Simulation summary

DFT (PBEsol) run on LiAu5 in F-43m finished: volume per atom = 18.4 Å3/atom
DFT-LDA run on LaIn2 in P63/mmc finished: volume per atom = 26.2 Å3/atom
PET-OMAD-S (machine-learned potential) run on LuRu in Pm-3m finished: volume per atom = 17.8 Å3/atom [experiment: volume 18.45 Å³/atom (diffraction)]
MACE-MPA-0 (machine-learned potential) run on GeSi3 in P-4m2, biaxial ε_∥ = -2.4%, (001) plane finished: volume per atom = 20.5 Å3/atom
SevenNet-l3i5 (machine-learned potential) run on TaP in P-6m2 finished: volume per atom = 16.0 Å3/atom
DFT (PBEsol) run on B2 ScPt finished: volume per atom = 17.3 Å3/atom [experiment: volume 17.45 Å³/atom (diffraction)]
DFT (PBEsol) run on TiRhAl2 in P4/mmm finished: volume per atom = 14.5 Å3/atom
PW91 run on LaIrSi3 in I4mm, biaxial ε_∥ = -2%, (001) plane finished: volume per atom = 18.0 Å3/atom [experiment: unstrained LaIrSi3 (I4mm): volume 18.04 Å³/atom (diffraction)]